Simulation summary

* rhombohedral Mn<sub>2</sub>O<sub>3</sub> in R-3, rhombohedral: r2SCAN+U logarithmic volume derivative of the magnetic moment 0.24, bulk modulus −V(∂P/∂V) 194 GPa [experiment: Mn2O3 (Ia-3): bulk modulus 169.1 GPa (powder, synchrotron X-ray diffraction in a diamond anvil cell)]
* orthorhombic In<sub>3</sub>Sc<sub>3</sub>Zr<sub>2</sub> in Immm, orthorhombic: r2SCAN meta-GGA logarithmic volume derivative of the magnetic moment 3.43, bulk modulus −V(∂P/∂V) 78.5 GPa
* trigonal Cl<sub>7</sub>IV<sub>3</sub> in P3m1, trigonal: r2SCAN+U+rVV10 logarithmic volume derivative of the magnetic moment 0.04, bulk modulus −V(∂P/∂V) 14.4 GPa
* orthorhombic CCr<sub>3</sub> in Pnma, orthorhombic: r2SCAN meta-GGA logarithmic volume derivative of the magnetic moment 9.95, bulk modulus −V(∂P/∂V) 184 GPa